Compound; Symmetry; System; Theory; Result; measured
ZrV2Ga4; I4/mmm; -; DFT-LDA; density of states within about 0.2 eV of the Fermi level 0.335 states/eV per atom; -
B1 TaC; -; -; GGA-PBEsol; "density of states within about 0.2 eV of the Fermi level 0.308 states/eV per atom; mean Fermi velocity 9.623 10⁵ m/s"; -
MgLaNi2As2; P-3m1; -; HSE; density of states within about 0.2 eV of the Fermi level 0.349 states/eV per atom; -
VWPd2; Cmmm; -; WC; "density of states within about 0.2 eV of the Fermi level 0.903 states/eV per atom; mean Fermi velocity 3.538 10⁵ m/s"; -
MoZn2Ga; No. 123; -; DFT-LDA; "density of states within about 0.2 eV of the Fermi level 0.655 states/eV per atom; mean Fermi velocity 3.333 10⁵ m/s"; -
Co7Al2; No. 164; -; HSE; "density of states within about 0.2 eV of the Fermi level 0.295 states/eV per atom; spin polarisation near the Fermi level -22.87 %; largest spin moment on one atom 2.318 μB"; -
LiSnP; No. 166; -; HSE; density of states within about 0.2 eV of the Fermi level 0.055 states/eV per atom; -
PtNi2Pb; No. 119; with the lattice vectors of PtNi2Ga; r²SCAN; "density of states within about 0.2 eV of the Fermi level 0.445 states/eV per atom; mean Fermi velocity 5.651 10⁵ m/s; largest spin moment on one atom 0.000 μB"; -
Pt5Au; No. 65; -; HSE; density of states within about 0.2 eV of the Fermi level 0.781 states/eV per atom; -
SnGe3; R3m; +1.5% biaxial strain in the (0001) plane, other dimensions held; optB88-vdW; density of states within about 0.2 eV of the Fermi level 0.081 states/eV per atom; -
Li2Si; R-3m; -; AM05; density of states within about 0.2 eV of the Fermi level 0.176 states/eV per atom; -
Y2Cu2Sn; Cmmm; -; r²SCAN; "density of states within about 0.2 eV of the Fermi level 0.658 states/eV per atom; shear modulus (Hill average) 33.08 GPa; Young's modulus (Hill average) 87.02 GPa; Poisson's ratio (Hill average) 0.315; longitudinal speed of sound in a polycrystal 4.303 km/s; transverse speed of sound in a polycrystal 2.235 km/s"; -
LaPd4Au; No. 65; -; DFT-LDA; density of states within about 0.2 eV of the Fermi level 0.561 states/eV per atom; -
CuAl4; No. 166; with the lattice vectors of AgAl4; r²SCAN+SOC; density of states within about 0.2 eV of the Fermi level 0.383 states/eV per atom; -
WCu4; R-3m; -; HISS; density of states within about 0.2 eV of the Fermi level 0.333 states/eV per atom; -
MgZnGaAl2; No. 107; -; DFT-LDA; density of states within about 0.2 eV of the Fermi level 0.228 states/eV per atom; -
beta-ZrSi; -; ε_[010] = +1.2%, uniaxial; r²SCAN+SOC; "density of states within about 0.2 eV of the Fermi level 0.271 states/eV per atom; mean Fermi velocity 5.137 10⁵ m/s; energy relative to the unstrained cell 2.393 meV/atom; uniaxial stress, positive in tension 3.579 GPa"; -
GeSeTe; C2/m; -; r²SCAN+rVV10; density of states within about 0.2 eV of the Fermi level 0.332 states/eV per atom; -
SrFe2SiP; No. 107; with the lattice vectors of CaFe2SiP; DFT-LDA; density of states within about 0.2 eV of the Fermi level 0.641 states/eV per atom; -
1T-TiS2; P-3m1; +3.6% shear strain between [1-100] and [11-20]; r²SCAN+rVV10; "density of states within about 0.2 eV of the Fermi level 0.077 states/eV per atom; energy relative to the unstrained cell 4.822 meV/atom; shear stress 2.212 GPa"; -
PdGe; No. 166; -; AM05; "density of states within about 0.2 eV of the Fermi level 0.406 states/eV per atom; mean Fermi velocity 8.796 10⁵ m/s"; -
TaCo2Al; Fm-3m; -; DFT-LDA; "density of states within about 0.2 eV of the Fermi level 0.988 states/eV per atom; mean Fermi velocity 2.231 10⁵ m/s; spin polarisation near the Fermi level -8.23 %; largest spin moment on one atom 0.539 μB"; ordered moment = 0.75 μB (for Co)
Zn5Cu3; No. 123; -; r²SCAN+D3(BJ); density of states within about 0.2 eV of the Fermi level 0.216 states/eV per atom; -
YAu5; No. 191; -; TM; density of states within about 0.2 eV of the Fermi level 0.432 states/eV per atom; -
PtGe2; No. 58; -; GGA-PBEsol; "density of states within about 0.2 eV of the Fermi level 0.367 states/eV per atom; Drude plasma energy (mean over directions) 4.334 eV; resistivity times mean free path, ρλ (mean over directions) 17.02 10⁻¹⁶ Ω m²"; -
CaAg2Sn3; No. 191; -; r²SCAN; "density of states within about 0.2 eV of the Fermi level 0.398 states/eV per atom; elastic constant C11 56.10 GPa; elastic constant C12 56.55 GPa; elastic constant C13 40.61 GPa; elastic constant C33 123.0 GPa; elastic constant C44 2.60 GPa"; -
Ta3Ru; No. 123; -; HSE; "density of states within about 0.2 eV of the Fermi level 0.290 states/eV per atom; mean Fermi velocity 7.461 10⁵ m/s"; -
Pt2Ag; I4/mmm; -; HISS; "density of states within about 0.2 eV of the Fermi level 0.568 states/eV per atom; mean Fermi velocity 6.412 10⁵ m/s"; -
Ta3V2N5; No. 187; -; DFT-LDA; density of states within about 0.2 eV of the Fermi level 0.129 states/eV per atom; -
NbVP; No. 189; -; vdW-DF; density of states within about 0.2 eV of the Fermi level 0.511 states/eV per atom; -
MgRhGa; No. 189; -; GGA-PBEsol; density of states within about 0.2 eV of the Fermi level 0.372 states/eV per atom; -
W4Cu; No. 139; -; DFT-LDA; density of states within about 0.2 eV of the Fermi level 0.866 states/eV per atom; -